Simulation summary

CIn2S (P3m1, no. 156) by DFT-LDA -> volume 20.1 Å³/atom
Al5As5Ga3N3 (Cm, no. 8), under biaxial strain of +1.5% in the (100) plane by DFT (PBEsol) -> longest distance from Ga to its first shell of neighbours 2.667 Å, strain normal to the (100) plane -1.158 %
Al4SSeTe2 (P3m1, no. 156), under biaxial strain of -0.8% in the (0001) plane by PET-OMat-S+D3(BJ) (machine-learned potential) -> volume 26.2 Å³/atom
Pb5S2Se3 (R-3m, no. 166) by DFT (PBE) -> volume 28.8 Å³/atom
Ba2Ca2Cu3HgO8 (P4/mmm, no. 123), under biaxial strain of -0.5% in the (001) plane by PBE+D3 (remark: doubtful: the average over energy may be far from the value at the Fermi level itself, and can even change the other way) -> density of states within about 0.4 eV of the Fermi level 0.142 states/eV per atom
BaCaHfO6Zr (Pm, no. 6) by DFT (PBE) -> calculated band gap 3.59 eV
Na2FeO3 (Cmc21), +1% biaxial strain in the (001) plane, other dimensions held by PBE0 (remark: doubtful: the step to a band edge, which was taken from another method's bands, may not hold here) -> calculated smallest direct gap 2.964 eV
CoFe7 (Im-3m, no. 229) by DFT (PBEsol) -> density of states within about 0.2 eV of the Fermi level 0.837 states/eV per atom, spin polarisation near the Fermi level 26.46 %, largest spin moment on one atom 2.330 μB
GeS, nanosheet, lattice parameters set to GeSe values by r2SCAN+rVV10 -> electron affinity 3.49 eV
CoCu2Ir2Rh (Pmm2, no. 25) by DFT (PBE) -> net magnetic moment 0.36 μB/atom
Sc2AuAlGe2 (Pmm2) by MACE-MPA-0 (machine-learned potential) -> volume 18.5 Å³/atom
Na4RuIrO6 (C2), at 2 GPa by vdW-DF-cx -> volume 11.1 Å³/atom
RuPdGe (P4/nmm) by MACE-MPA-0 (machine-learned potential) -> formation energy -0.17 eV/atom
Sn2SSe (R-3m), on the lattice of Pb2SSe by PET-OMat-S (machine-learned potential) -> shear modulus (Hill average) 21.23 GPa, Young's modulus (Hill average) 52.94 GPa, elastic constant C11 61.36 GPa, elastic constant C12 18.53 GPa, elastic constant C13 24.83 GPa, elastic constant C33 54.50 GPa
LuO4Ta (P-4m2, no. 115), pressure: 2.5 GPa by DFT (PBEsol) -> volume 10.7 Å³/atom; vs measured: LuO4Ta (P2/c) at ambient pressure: volume 11.92 Å³/atom (diffraction)
BCCuRu (Amm2, no. 38), lattice parameters set to CoCuBC values by DFT-LDA -> density of states within about 0.2 eV of the Fermi level 0.351 states/eV per atom, mean Fermi velocity 4.017 10⁵ m/s
AlN, uniaxial strain ε = +1% along [11-20] by B3PW91 -> calculated band gap 5.98 eV; vs measured: unstrained AlN (2H wurtzite, P63mc): band gap 6.3 eV (direct)
CoInNi (P3m1, no. 156) by DFT-LDA -> net magnetic moment 0.30 μB/atom
Si2TaTi (P2_1/m, no. 11) by MACE-MPA-0 (machine-learned potential) -> volume 15.0 Å³/atom
Zr2SiGe (Pmn21), -3% biaxial strain in the (001) plane, other dimensions held by DFT (PBEsol) -> calculated band gap 0.00 eV
2H-GeSi by DFT (PBEsol) -> density 3.903 g/cm³, mean distance to the nearest neighbour 2.401 Å, lattice constant a 3.913 Å, lattice constant c 6.463 Å, shortest distance from Si to another atom 2.401 Å
Ba3SeTe2 (P-6m2) by DFT (PBEsol) -> density 5.212 g/cm³, mean distance to the nearest neighbour 3.395 Å, lattice constant a 4.719 Å, lattice constant c 12.33 Å, mean distance from the Ba site to its first shell of neighbours 3.460 Å
zinc-blende NbN (F-43m) by TPSS (remark: doubtful: it includes the strain energy of another functional's geometry) -> energy relative to the wurtzite structure 58.18 meV/atom
OS3Tl2Y2 (Pm, no. 6) by DFT (r2SCAN) -> density 5.880 g/cm³, mean distance to the nearest neighbour 2.622 Å, lattice constant a 6.705 Å, lattice constant b 3.850 Å, lattice constant c 7.988 Å, β of the conventional cell 106.9 °